{"formula": "Na25Bi3O18", "sg": "P-3, no. 147", "xc": "r²SCAN+rVV10", "cell volume per atom [Å³ per atom]": 15.4}
{"formula": "PrBi3Se6", "sg": "P2_1/m, no. 11", "xc": "r²SCAN+rVV10", "cell volume per atom [Å³ per atom]": 29.0}
{"formula": "ZnSnAsP", "sg": "I2_12_12_1, no. 24", "xc": "r2SCAN meta-GGA", "cell volume per atom [Å³ per atom]": 23.9}
{"formula": "Sc4In2O9", "sg": "P-3c1, no. 165", "xc": "PBE0", "cell volume per atom [Å³ per atom]": 12.0}
{"formula": "Cd2Sn2Sb3As", "sg": "C2", "xc": "r²SCAN+rVV10", "cell volume per atom [Å³ per atom]": 32.7}
{"formula": "Eu2SiO4", "sg": "P21/c", "xc": "r2SCAN meta-GGA", "cell volume per atom [Å³ per atom]": 13.8, "lab value": "Eu2SiO4 (Pnma): volume 14.10 Å³/atom (diffraction)"}
{"formula": "K2Ti(AsO4)2", "sg": "P-3, no. 147", "xc": "HSE06 hybrid DFT", "cell volume per atom [Å³ per atom]": 16.2}
{"formula": "Hg3SeS2", "sg": "C2, no. 5", "xc": "HSE06 hybrid DFT", "cell volume per atom [Å³ per atom]": 28.1}